compound & space group & case & method & remark & result & measured \\
\hline
L12 Pt$_{3}$Sn & - & under 8 GPa & DFT (r2SCAN) & - & bulk resistivity at room temperature 50.2 μΩ cm & Pt3Sn (Pm-3m): resistivity 162 μΩ cm (film, 60 nm, 295 K, DC transport on a Hall bar) \\
antifluorite Na2Se & Fm-3m & at 2 GPa & mBJ & doubtful & direction-averaged hole mass m$_{h}$ (harmonic mean) 1.504 m0 & - \\
tetragonal diplatinum silicide & - & - & DFT (PBEsol) & doubtful: the differences between the cells may be largely numerical noise or rounding & bulk resistivity at room temperature 4.2 μΩ cm & Pt2Si (I4/mmm): resistivity 35.2 μΩ cm (film, 295 K, four-point probe) \\
WTiC & Cmmm & - & PET-MAD-S 1.6 (machine-learned potential) & without LO-TO splitting & highest Γ-point phonon frequency 797 1/cm & - \\
B2 HfRu & Pm-3m & - & DFT (PBEsol) & - & stiffness matrix element C44 86.18 GPa; free-carrier plasma energy averaged over all directions 4.398 eV; (ρλ)_avg over directions 21.08 10⁻¹⁶ Ω m²; polycrystalline Poisson's ratio ν (Hill average) 0.289; polycrystalline longitudinal elastic wave velocity v$_{l}$ 5.013 km/s; S-wave velocity of the polycrystalline material 2.729 km/s & - \\
beta-silver monoiodide & - & under 1 GPa & DFT (PBEsol) & without LO-TO splitting & highest Γ-point phonon frequency 132 1/cm & AgI (P63mc): highest zone-centre phonon 112 cm⁻¹ (nanostructure, Raman scattering) \\
magnesium zinc telluride (MgZnTe$_{2}$) & R3m, rhombohedral & - & DFT (PBEsol) & - & K$_{0}$ 42 GPa & - \\
CsCl-type LuAg & - & - & DFT (PBEsol) & - & average volume per atom 21.5 A^3/atom & - \\